First-principles data

SrLi in Pm-3m by PBEsol+D3(BJ) -> cell volume per atom 34.1 Å³ per atom
ordered In0.5Al0.5N in R-3m by GGA-PBE -> cell volume per atom 10.9 Å³ per atom
calcite-type magnesium carbonate by PET-OMAD-S (machine-learned potential) -> cell volume per atom 9.3 Å³ per atom [measured: volume 9.29 Å³/atom (diffraction)]
bcc columbium, under uniaxial strain of -2% in the [110] direction by GGA-PBEsol -> cell volume per atom 17.5 Å³ per atom [measured: unstrained Nb (Im-3m): volume 17.98 Å³/atom (diffraction)]